First-principles data

ZnSnAl4O8 (No. 12), (001)-plane biaxial strain: +1.5% by DFT-LDA → calculated E_g^dir 1.268 eV
cubic perovskite KZnF3 by HSE06@PBE → calculated E_g^dir 7.399 eV
Ba2Sn (No. 62), +4.5% axial strain in the [001] direction by HSE06 hybrid DFT → calculated E_g^dir 0.396 eV
InGa5N6 (Cm), +3% uniaxial strain along [001], other dimensions held by HSE06@PBE → calculated E_g^dir 2.084 eV
Mo3WSe8 (No. 25), (010) plane strained biaxially by +1.5%, remaining dimensions unchanged by PBE0 → calculated E_g^dir 2.332 eV
C2SiN4 (No. 9), [010]–[001] shear strain: +0.75% by HSE06@PBE → calculated E_g^dir 3.140 eV
c-HfO2 by GW (G0W0@PBE) → calculated E_g^dir 5.102 eV [lab value: HfO2 (monoclinic, P21/c): smallest direct gap = 5.61 eV (powder, 300 K, diffuse reflectance)]
rock-salt NaH by HSE06@PBE → calculated E_g^dir 5.810 eV
β-NaS, +1% axial strain in the [0001] direction by HSE06 hybrid DFT → calculated E_g^dir 2.323 eV
AgSbF4 (No. 65) by DFT (PBE) → calculated E_g^dir 1.686 eV
InGa3N4 (No. 6), -1% axial strain in the [010] direction by HSE06@PBE → calculated E_g^dir 1.913 eV [lab value: InGa3N4 (alloy, P63mc): band gap = 2.55 eV (film, 105 nm, 295 K, optical transmission)]
InGaP2 (No. 31), (001)-plane biaxial strain: -1.5% by HSE06@PBE → calculated E_g^dir 1.601 eV [lab value: unstrained Ga0.5In0.5P (alloy, F-43m): band gap = 1.9 eV (298 K, direct, random alloy (disordered Ga/In))]
ZrGeO4 (No. 119), under 6 GPa pressure by HSE06@PBE → calculated E_g^dir 5.400 eV
CaH2O2, atomically thin sheet, under an in-plane biaxial strain of +0.75% by HSE06@PBE → calculated E_g^dir 5.361 eV
GeBi3SbTe7 (No. 156), under 2 GPa pressure by DFT-LDA → calculated E_g^dir 0.273 eV
Ba2LaNbO6 (No. 225) by LAK → calculated E_g^dir 3.592 eV